Computed values

| Compound | Space group | Case | Method | Remark | Result | measured |
|---|---|---|---|---|---|---|
| (11-20)-oriented MnPbTeO6 surface | P312 | t_film = 5.1 Å | r2SCAN | not the ground state | electron affinity 5.30 eV | - |
| Ti4TaN4 | I4/m | neutral Ti vacancy, 36-atom cell | r2SCAN | - | mean outward shift of the defect site's first shell of neighbours 0.056 Å; largest shift of a host atom 0.087 Å | - |
| L21 YCu2In | - | - | r2SCAN | - | volume 17.9 Å³ per atom | volume 17.98 Å³/atom (diffraction) |
| Zr5Pb3Se | P63/mcm | neutral vacancy on the Se sublattice, supercell of 36 atoms | PBEsol | - | density of states within about 0.4 eV of the Fermi level 0.534 states/eV per atom | - |
| Ge4SSe3 | P21/m | neutral S-on-Se antisite (site 2 of 3), 32-atom cell | HSE06 | - | theoretical widest gap near the Fermi level 1.480 eV; theoretical gap between filled and empty levels 1.480 eV | GeS0.25Se0.75 (alloy, Pnma): band gap 1.27 eV (nanostructure, diffuse reflectance) |
| (010)-oriented Cs2Pb2STe2 surface | C2/m | t_film = 7.9 Å | r2SCAN | - | surface energy 0.18 J/m² | - |
| AgNCO | R3m | neutral vacancy on the N sublattice, 32-atom simulation cell, with respect to the elemental phases | SevenNet-0 (machine-learned potential) | doubtful: the cell's symmetry or starting geometry may have kept it from a lower structure | formation energy 1.16 eV | - |
| (100)-oriented Sr2MgBi2 surface | Cmc21 | t_film = 4.9 Å | HSE06 | - | surface energy 0.62 J/m² | - |
| TiTaW2Co12 | Amm2 | Hf replacing W (site 1 of 2), 1 of 4 replaced | SOGGA11 | - | density of states within about 0.4 eV of the Fermi level 1.095 states/eV per atom | - |
| (010)-oriented Na2Cu2CrTe4 surface | C2/m | t_film = 4.0 Å | r2SCAN | - | density of states within about 0.2 eV of the Fermi level 0.314 states/eV per atom; spin polarisation near the Fermi level 85.57 %; largest spin moment on one atom 3.146 μB | - |
| Ge2Te3 | P-31m | - | rev-vdW-DF2 | - | volume 29.4 Å³ per atom | - |
| Fe3Ge | Fm-3m | In replacing Fe (next to 4 Fe and 4 Ge), 4.17% In doping | r2SCAN | - | density of states within about 0.4 eV of the Fermi level 0.608 states/eV per atom; spin polarisation near the Fermi level -37.32 %; net spin moment of the cell 52.85 μB; largest spin moment on one atom 2.706 μB | - |
| chalcopyrite lithium gallium diselenide | - | - | PBEsol | - | onset of strong absorption (10 per μm) 2.862 eV; reflectance at 589 nm 24.16 %; refractive index at 589 nm 2.933; extinction coefficient at 589 nm 0.020; refractive index at 193 nm 2.099; extinction coefficient at 193 nm 2.009 | - |
| NiZnAs | F-43m | Pd substituting for Ni, 1 in 8 | SCAN | doubtful: it includes the strain energy of another functional's geometry | substitution energy -0.10 eV | - |
| SrMg6Al2 | P4/mmm | K replacing Sr, 1 of 4 replaced | HSE06 | - | density of states within about 0.4 eV of the Fermi level 0.347 states/eV per atom | - |
| Cd2SnGeAs4 | I-42m | neutral Cu interstitial, 32-atom cell | r2SCAN | - | density of states within about 0.4 eV of the Fermi level 0.129 states/eV per atom | - |
| Cd3Hg2S3Se2 | C2 | Tl replacing Hg, 1 of 6 replaced | HSE06 | doubtful | theoretical widest gap near the Fermi level 0.763 eV | - |
| CuCd2AlS4 | I-4 | - | HSE06 | - | formation energy -0.85 eV per atom | - |
| NiCu7 | P2/m | neutral vacancy on the Cu sublattice (site 4 of 5), supercell of 32 atoms | PBEsol | - | density of states within about 0.4 eV of the Fermi level 0.473 states/eV per atom | - |
| Cu2Bi2HfO4S2 | Fmmm | - | HSE06 | - | theoretical band gap 1.44 eV | - |
| Pt2Al | Pnma | (100) surface, 8.1 Å film | PBEsol | - | work function 4.78 eV | - |
| W2MoReS8 | Imm2 | Ta replacing W, 1 of 4 replaced | SG4 | doubtful: the average over energy may be far from the value at the Fermi level itself, and can even change the other way | density of states within about 0.4 eV of the Fermi level 0.317 states/eV per atom | - |
| BaIn2Ga | Amm2 | - | HSE06 | - | theoretical band gap 0.00 eV | - |
| V2Ru2Ga | Cmcm | - | PET-MAD-S 1.6 (machine-learned potential) | - | shear modulus (Hill average) 101.6 GPa; Young's modulus (Hill average) 260.3 GPa; Poisson's ratio (Hill average) 0.281; longitudinal speed of sound in a polycrystal 6.010 km/s; transverse speed of sound in a polycrystal 3.317 km/s; elastic Debye temperature 462.8 K | - |